Simulation summary

crystal; symmetry; system; method; remark; result; experiment
LaAsTe; Pnma; under biaxial strain of +1.2% in the (001) plane; r²SCAN; -; "longest center-to-vertex distance in the La coordination polyhedron 3.355 Å; εzz (z normal to the (001) plane) -0.850 %"; -
CaAg4Cd2Sn; R-3m; -; GGA-PBE; -; volume per atom 21.8 Å³ per atom; -
V2CuGe4; Cmcm; -; GGA-PBE; -; volume per atom 14.8 Å³ per atom; -
Fe4CoNi3; I4/mmm; +1.5% uniaxial strain along [001]; GGA-PBEsol; -; ⟨ε⊥⟩ -0.642 %; -
β-Si3N4; -; under an applied pressure of 15 GPa; rSCAN; -; computed band-gap energy 5.20 eV; Si3N4 (amorphous) at ambient pressure: band gap = 5.0 eV (approximate value)
ZrTaSi2; Pmm2; -; GGA-PBE; -; volume per atom 17.0 Å³ per atom; -
Pt4Se7Te; Cm; under biaxial strain of -0.8% in the (001) plane; r2SCAN+D3(BJ); -; volume per atom 21.1 Å³ per atom; -
zinc-blende SnC; F-43m; -; LDA+SOC; without LO-TO splitting; highest-frequency Γ mode without LO–TO splitting 566 cm-1; -
SiGe; I-4m2; -; HSE06@PBE; -; computed band-gap energy 1.03 eV; Si0.5Ge0.5 (alloy, amorphous): optical gap = 1.43 eV (film, hydrogenated a-Si,Ge:H, about 50 at.% Ge, magnetron sputtered, Tauc plot)
Na3Cu2F5; I4/mmm; -; SevenNet-l3i5 (machine-learned potential); doubtful: it relaxed to a cell whose proportions differ from the given one's by over 8%; volume per atom 12.2 Å³ per atom; -
CuInSSe; Pmm2; -; GGA-PBEsol; doubtful: the gap is so narrow that the bands may be crossed or inverted; computed minimum direct band gap 0.029 eV; CuInSSe (alloy, I-42d): band gap = 1.2 eV
La4SbP3; Pm-3m; -; PET-MAD-S 1.6 (machine-learned potential); -; "vL (polycrystal) 4.609 km s⁻¹; vt (polycrystal) 2.801 km s⁻¹; θD from the mean sound velocity 298.8 K"; -
HgSnCO; R3m; +5.4% shear strain between [1-100] and [0001]; GGA-PBE; without LO-TO splitting; highest-frequency Γ mode without LO–TO splitting 575 cm-1; -
CrCl3; -; sheet, biaxial strain ε∥ = -1.5%; GGA-PBEsol; -; computed band-gap energy 1.78 eV; -
Zr3Mg; Pm-3n; -; GGA-PBEsol; -; "ρ 5.644 g/cm^3; average distance from each atom to its closest neighbor 2.881 Å; length of lattice vector a 5.597 Å; mean Mg-site bond distance (CN = 12) 3.129 Å"; -
HfWAl; P-6m2; -; GGA-PBEsol; -; volume per atom 17.3 Å³ per atom; -